1. Sc₂PbTiO₆ [R3, No. 146], +2.4% (0001) biaxial strain: GGA-PBEsol (remark: without LO-TO splitting) maximum zone-center phonon frequency (no LO-TO splitting) 645 cm-1
2. KLuSe₂ [P-3m1, No. 164], -1% (10-10) biaxial strain: r²SCAN (remark: without LO-TO splitting) maximum zone-center phonon frequency (no LO-TO splitting) 186 cm-1
3. Cu₃N [P6₃22, No. 182]: AM05 (remark: without LO-TO splitting) maximum zone-center phonon frequency (no LO-TO splitting) 535 cm-1; vs experiment: Cu3N (cubic anti-ReO3, Pm-3m): highest zone-centre phonon 629.1 cm⁻¹ (film, FTIR reflectivity and transmissivity)
4. PbHg₃ZnS₅ [R3m, No. 160], constrained to the CdHg₃ZnS₅ lattice: r²SCAN (remark: without LO-TO splitting) maximum zone-center phonon frequency (no LO-TO splitting) 351 cm-1
5. Ti4Pt4PbSi3 [I-42m]: GGA-PBEsol (remark: without LO-TO splitting) maximum zone-center phonon frequency (no LO-TO splitting) 356 cm-1
6. Ni3AgN [Pm-3m], +1.5% biaxial strain in the (001) plane: GGA-PBEsol (remark: without LO-TO splitting) maximum zone-center phonon frequency (no LO-TO splitting) 578 cm-1
7. Zn₂SnTe₂Se₂ [P2, No. 3], pressure: 2 GPa: N12 (remark: without LO-TO splitting) maximum zone-center phonon frequency (no LO-TO splitting) 220 cm-1
8. Y₂ZrScP₂ [Immm, No. 71], -1.6% (001) biaxial strain: GGA-PBEsol (remark: without LO-TO splitting) maximum zone-center phonon frequency (no LO-TO splitting) 290 cm-1
9. BaLa₂ZrO₆ [R3, No. 146]: SevenNet-l3i5 (machine-learned potential) (remark: without LO-TO splitting) maximum zone-center phonon frequency (no LO-TO splitting) 569 cm-1
10. Hf₄ZnInN₂ [P-6m2, No. 187]: GGA-PBEsol (remark: without LO-TO splitting) maximum zone-center phonon frequency (no LO-TO splitting) 550 cm-1
11. Hf4SiC2P [P-6m2]: PET-OMAD-S (machine-learned potential) (remark: without LO-TO splitting) maximum zone-center phonon frequency (no LO-TO splitting) 554 cm-1
12. NbRuIrMo [Pmmm, No. 47]: GGA-PBEsol (remark: without LO-TO splitting) maximum zone-center phonon frequency (no LO-TO splitting) 242 cm-1
13. Cd₃ZnO₄ [Pm, No. 6], under +1.8% shear between [001] and [010]: PET-OMAD-S (machine-learned potential) (remark: without LO-TO splitting) maximum zone-center phonon frequency (no LO-TO splitting) 495 cm-1
14. CsKPdO₂ [C2/m, No. 12]: r²SCAN (remark: without LO-TO splitting) maximum zone-center phonon frequency (no LO-TO splitting) 511 cm-1
15. YNbN₂ [P6₃/mmc, No. 194], +3% (0001) biaxial strain: PET-OMAD-S (machine-learned potential) (remark: without LO-TO splitting) maximum zone-center phonon frequency (no LO-TO splitting) 615 cm-1
16. SeOF₂ [P1, No. 1]: PET-OMat-S+D3(BJ) (machine-learned potential) (remark: without LO-TO splitting) maximum zone-center phonon frequency (no LO-TO splitting) 959 cm-1
17. MgCu₂SnSSe₃ [Cm, No. 8]: GGA-PBEsol (remark: without LO-TO splitting) maximum zone-center phonon frequency (no LO-TO splitting) 331 cm-1
18. In₂Ga₃As₄Sb [R3m, No. 160], constrained to the In₂Ga₃P₄Sb lattice: r²SCAN (remark: without LO-TO splitting) maximum zone-center phonon frequency (no LO-TO splitting) 290 cm-1
19. Ag₂InGaS₄ [I-4, No. 82]: r²SCAN (remark: without LO-TO splitting) maximum zone-center phonon frequency (no LO-TO splitting) 343 cm-1
20. ZnGeN₂ [R3m, No. 160]: PET-MAD-S 1.6 (machine-learned potential) (remark: without LO-TO splitting) maximum zone-center phonon frequency (no LO-TO splitting) 800 cm-1; vs experiment: ZnGeN2 (Pna21): highest zone-centre phonon 785.9 cm⁻¹ (single crystal, polarized micro-Raman)
21. SbGaSSe₂ [R3m, No. 160]: PET-OMat-S+D3(BJ) (machine-learned potential) (remark: without LO-TO splitting) maximum zone-center phonon frequency (no LO-TO splitting) 390 cm-1
22. Hf2Mn3Ga [R-3m], -0.5% biaxial strain in the (0001) plane: HSE (remark: without LO-TO splitting) maximum zone-center phonon frequency (no LO-TO splitting) 338 cm-1
23. Nb₄B₂SnSe [P-6m2, No. 187]: MACE-MPA-0 (machine-learned potential) (remark: without LO-TO splitting) maximum zone-center phonon frequency (no LO-TO splitting) 443 cm-1
24. ScInSe₂ [P6₃/mmc, No. 194], -1% (0001) biaxial strain: r²SCAN (remark: without LO-TO splitting) maximum zone-center phonon frequency (no LO-TO splitting) 301 cm-1
25. Ge₂As₂Te₅ [P-3m1, No. 164], -2.25% uniaxial strain parallel to [11-20]: vdW-DF2 (remark: without LO-TO splitting) maximum zone-center phonon frequency (no LO-TO splitting) 172 cm-1
26. GaGeP [P3m1, No. 156]: r²SCAN (remark: without LO-TO splitting) maximum zone-center phonon frequency (no LO-TO splitting) 378 cm-1
27. La₃LuS₄ [Cmmm, No. 65]: GGA-PBEsol (remark: without LO-TO splitting) maximum zone-center phonon frequency (no LO-TO splitting) 295 cm-1
28. thortveitite-type In₂Si₂O₇, +2% uniaxial strain parallel to [001]: vdW-DF-cx (remark: without LO-TO splitting) maximum zone-center phonon frequency (no LO-TO splitting) 1075 cm-1; vs experiment: unstrained In2Si2O7 (C2/m): highest zone-centre phonon 1175 cm⁻¹ (infrared spectroscopy)
29. Ga₃TeSe₂ [Cm, No. 8], +0.5% (001) biaxial strain: r²SCAN+D3(BJ) (remark: without LO-TO splitting) maximum zone-center phonon frequency (no LO-TO splitting) 301 cm-1
30. Al₂S₂IBr [Cm, No. 8], under +2.4% shear between [010] and [100]: rev-vdW-DF2 (remark: without LO-TO splitting) maximum zone-center phonon frequency (no LO-TO splitting) 474 cm-1
31. CuZn₆ [Fm-3m, No. 225]: GGA-PBEsol (remark: without LO-TO splitting) maximum zone-center phonon frequency (no LO-TO splitting) 246 cm-1
32. Mo₃As [Pm-3n, No. 223], constrained to the Nb₃As lattice: HISS (remark: doubtful; without LO-TO splitting) maximum zone-center phonon frequency (no LO-TO splitting) 204 cm-1